Computed values

Within r2SCAN+rVV10, V2Mo2O11 (space group C2) is found to have a net spin moment of 0.00 μ_B/atom.
InScCl<sub>6</sub> (space group R3, no. 146) was studied in r2SCAN+rVV10, where its ρ equals 2.98 g/cm^3, its decomposition energy (negative if stable) equals 12 meV/atom and its energy of cohesion equals 3.82 eV atom⁻¹.
Tl<sub>4</sub>BS<sub>3</sub>I (space group Cc, no. 9) was studied in at 0 K, r2SCAN, where its largest linear electro-optic coefficient at constant strain equals 6.51 pm/V, its maximum clamped electro-optic figure of merit n³r equals 96.1 pm/V and its maximum ratio of clamped n³r to the dielectric constant in the field direction equals 6.25 pm/V.
chalcopyrite magnesium silicon nitride (space group I-42d, no. 122) was studied in DD-r2SCANH, where its offset of the lowest direct gap above the band gap computed with DD-r²SCANH equals 0.22 eV.
BaPt2Cd2 (space group I4/mmm) was studied in r2SCAN meta-GGA, where its ρ(300 K) for 8 nm × 8 nm wire from r2SCAN equals 29.8 μΩ-cm.
LiKTe (space group P4/nmm, no. 129) was studied in r2SCAN meta-GGA, where its ion-clamped dielectric constant (r²SCAN) equals 4.12.
Within r2SCAN meta-GGA, Na<sub>5</sub>Ir<sub>2</sub>HF<sub>12</sub> (space group C2, no. 5) (spin-paired calculation) is found to have a ρ of 4.62 g/cm^3 and an energy of cohesion of 3.91 eV atom⁻¹.
Within DFT (PBEsol), Ni<sub>2</sub>CaAs<sub>2</sub> (space group I4/mmm, no. 139) is found to have an electron-phonon resistivity at 300 K along the direction of highest conductivity of 15.87 μΩ-cm, a maximum-to-minimum directional resistivity ratio of 2.09, a phonon-limited electrical resistivity at 77 K from the Ziman formula of 4.83 μΩ-cm, a temperature coefficient of the phonon-limited resistivity at 300 K of 0.35 % per K, a Drude relaxation time at 300 K of 8.6 fs and a Drude plasma frequency ω<sub>p</sub> from PBEsol of 4.85 eV. Experimentally, it has a plasma energy of 4.34 eV (single crystal, in the basal plane, 300 K, ab-plane reflectance).
Nb2GeAs (space group P-6m2) was studied in r2SCAN meta-GGA, where its net spin moment equals 0.00 μ_B/atom.
chromium sulfide chloride (space group I4<sub>1</sub>md, no. 109) (transition: Curie) was studied in PBE force theorem, Monte Carlo, where its Curie temperature from the magnetic force theorem equals 157 K.
Within r2SCAN+rVV10, LiC<sub>8</sub> (space group R3m, no. 160) is found to have a ρ of 2.12 g/cm^3, a decomposition energy (negative if stable) of 29 meV/atom, an energy of cohesion of 7.03 eV atom⁻¹ and a density of states at the Fermi level of 0.22 per eV per atom.
Within r2SCAN with independent particles and HSE06's gap, where absorption reaches 1 per μm, Ca<sub>2</sub>SbN<sub>3</sub> (space group C2/m, no. 12) is found to have a photon energy at which the absorption coefficient reaches 1 μm⁻¹ of 2.41 eV.
beta-cadmium orthotellurate was studied in r2SCAN meta-GGA, where its ρ equals 6.88 g/cm^3, its decomposition energy (negative if stable) equals -60 meV/atom and its energy of cohesion equals 3.57 eV atom⁻¹.
Within r2SCAN+rVV10, PaLaN<sub>2</sub>Se (space group I4mm, no. 107) is found to have an enthalpy of formation of -2.08 eV atom⁻¹.
Within r2SCAN+rVV10, Li<sub>3</sub>KSe<sub>2</sub> (space group C2/m, no. 12) is found to have a volume of 21.9 Å^3/atom.
Within r2SCAN+rVV10, lanthanum monoiodide (space group R-3m, no. 166) is found to have a net spin moment of 0.00 μ_B/atom.
Within r2SCAN+rVV10, BiAgSBr<sub>2</sub> (space group Cmcm, no. 63) is found to have a volume of 25.8 Å^3/atom.
Within r2SCAN meta-GGA, KAlSi (space group I41md) is found to have a ρ of 2.03 g/cm^3, a decomposition energy (negative if stable) of 285 meV/atom, an energy of cohesion of 2.91 eV atom⁻¹ and a density of states at the Fermi level of 0.35 per eV per atom.
LaYSc (space group I4mm) was studied in r2SCAN meta-GGA, where its maximum magnetic moment on an individual atom equals 0.65 μ_B, its net magnetization equals 0.09 T, its magnitude of the spin polarization at the Fermi level equals 12 % and its min(E<sub>non</sub>-FM) − E<sub>FM</sub> equals 47.7 meV per magnetic atom.
Bi<sub>2</sub>Pd<sub>2</sub>Sr<sub>3</sub>S (space group R-3m, no. 166) was studied in r2SCAN meta-GGA, where its ρ equals 6.62 g/cm^3, its decomposition energy (negative if stable) equals 59 meV/atom, its energy of cohesion equals 3.82 eV atom⁻¹ and its density of states at the Fermi level equals 0.49 per eV per atom.
Within HSE06 hybrid DFT, NbS<sub>2</sub>Cl<sub>2</sub> (space group C2/m, no. 12) is found to have a calculated minimum direct band gap of 2.31 eV.
In<sub>3</sub>Si<sub>2</sub>H<sub>2</sub>S<sub>3</sub> (space group P2<sub>1</sub>/m, no. 11) was studied in r2SCAN meta-GGA, where its ion-clamped dielectric constant (r²SCAN) equals 5.76.
BeThGe (space group P6<sub>3</sub>/mmc, no. 194) was studied in r2SCAN meta-GGA, where its ρ equals 8.87 g/cm^3, its decomposition energy (negative if stable) equals -83 meV/atom, its energy of cohesion equals 5.25 eV atom⁻¹ and its density of states at the Fermi level equals 0.18 per eV per atom.
Within r2SCAN meta-GGA, B3AsSe6 (space group P31m) is found to have a ρ of 4.47 g/cm^3, a decomposition energy (negative if stable) of 141 meV/atom and an energy of cohesion of 3.71 eV atom⁻¹.